Al2B3N5(1 0 0) (space group C2), 12.5 Å thick film | PBE | E_vac − E_CBM: 2.07 eV
hexagonal LaCl3(0001), 4.4 Å thick film | PBE | E_vac − E_CBM: 3.70 eV
RbLiO(11-20) (space group P6_3/mmc), 6.8 Å thick film | PBE+D3(BJ) | E_vac − E_CBM: 1.03 eV
CaCN2 (space group R-3m), (11-20) surface, 5.6 Å film | LDA | E_vac − E_CBM: 1.47 eV
ilmenite-type LiTaO3 (space group R-3), (0001) surface, 19.3 Å film | PBEsol | E_vac − E_CBM: 2.34 eV
zinc-blende InP(1 1 0), 10.5 Å thick film | LDA | E_vac − E_CBM: 4.46 eV; vs expt.: electron affinity = 4.4 eV ((110) face, derived from the photoelectric threshold)
CaMgH4(1 0 0) (space group P2_1/m), 5.8 Å thick film | HSE06+D3(BJ) | E_vac − E_CBM: 2.52 eV
ordered InSe0.5S0.5 (space group P3m1), atomically thin sheet, 1L | PBEsol+D3(BJ) (remark: doubtful) | E_vac − E_CBM: 4.82 eV
CdBiS2Cl(0 0 1) (space group Pnma), 12.5 Å thick film | LDA | E_vac − E_CBM: 4.41 eV
InAlO3(11-20) (space group R3c), 10.2 Å thick film | revPBE+D3(BJ) | E_vac − E_CBM: 4.28 eV
ordered InP0.8As0.2(1 0 0) (space group I-4m2), 4.2 Å thick film | PBE | E_vac − E_CBM: 3.58 eV
ordered PbS0.25Se0.5Te0.25 (space group Cm), atomically thin sheet, thickness of 2 layers | rev-vdW-DF2 (remark: doubtful) | E_vac − E_CBM: 3.70 eV
PbSnSe2(11-20) (space group R-3m), 4.3 Å thick film | PBE | E_vac − E_CBM: 3.38 eV
carobbiite (KF), (1 1 0) slab, 3.8 Å thick film | PBEsol | E_vac − E_CBM: 0.91 eV
cubic BAs(1 1 0), 15.3 Å thick film | LDA | E_vac − E_CBM: 4.89 eV
ordered In0.8Al0.2P0.8As0.2(11-20) (space group R3m), 8.3 Å thick film | MS2 | E_vac − E_CBM: 3.96 eV